YAl3N4 in Cm, (010) surface, 8.2 Å film / GGA-PBE / E_vac − E_VBM 4.31 eV
BaBiO₂Br(100) in I4mm, tetragonal, thickness t = 8.1 Å / SCAN / electron affinity (EA) 2.77 eV
MoP₂ in C2/m, monoclinic / GGA-PBE / cell length a 8.508 angstrom / b-axis length 3.164 angstrom / c-axis length 7.509 angstrom / density 5.943 g cm⁻³ / nearest-neighbor distance averaged over all atoms 2.399 angstrom / conventional-cell β 119.2 degrees; vs lab value: c = 7.472 Å (X-ray diffraction, on the paper's own axes)
YScInN3, (010) film, about 7 Å thick (on the ordered crystal's own axes) / HSE06 / theoretical electronic band gap 2.28 eV
α-quartz SiO2 in P3121, N substituting for O, 1 in 18 / WC (remark: doubtful: it includes the strain energy of another functional's geometry) / substitution energy 4.79 eV
Pt₁₉AuHg₄P₄ in I4/mmm, tetragonal / r²SCAN / DOS near EF (about ±0.4 eV) 0.373 states/eV per atom
Hf₅C₃N₂ in C2/m, monoclinic, sulfur dopant on a carbon site (site 1 of 2), 1 out of 9 / LAK / DOS near EF (about ±0.4 eV) 0.208 states/eV per atom
VSe2 in P-3m1 / GGA-PBEsol / net magnetization 0.12 μB/atom
ZrSiGeO₆ in P2, monoclinic / MACE-MPA-0 (machine-learned potential) / E_form -2.62 eV per atom
Li₂AgBr₃(010) in C2/m, monoclinic, thickness t = 6.0 Å / MACE-MPA-0 (machine-learned potential) / surface energy γ 0.25 J/m^2
Cd₃SSe₂ in R3, rhombohedral, phosphorus dopant on a sulfur site (site 2 of 2), 1 out of 4 / GGA-PBEsol / theoretical maximum gap around the Fermi energy 0.582 eV / theoretical ε(lowest unoccupied) − ε(highest occupied) 0.000 eV
WO₃ in Pm3̄m, cubic / HSEsol / theoretical maximum gap around the Fermi energy 1.605 eV / theoretical ε(lowest unoccupied) − ε(highest occupied) 1.605 eV; vs lab value: WO3 (P21/c): band gap 2.7 eV (indirect)
HfTiN in Cmmm, orthorhombic / GGA-PBEsol / cell length a 6.948 angstrom / b-axis length 7.490 angstrom / c-axis length 3.122 angstrom / density 9.827 g cm⁻³ / nearest-neighbor distance averaged over all atoms 2.119 angstrom / shortest interatomic contact 2.084 angstrom
InCl(001) in Cmcm, orthorhombic, thickness t = 9.0 Å / r²SCAN / electron affinity (EA) 3.24 eV
AlSb in Cmcm, (100) surface, 5.5 Å film / r²SCAN / electron affinity (EA) 4.64 eV; vs lab value: AlSb (cubic, F-43m): electron affinity 3.6 eV
ordered SrHf₀.₅Zr₀.₅O₃ in I4/m, tetragonal, chlorine dopant on an oxygen site (6-fold site), 1 out of 24 / GGA-PBEsol / theoretical maximum gap around the Fermi energy 3.741 eV / theoretical ε(lowest unoccupied) − ε(highest occupied) 0.000 eV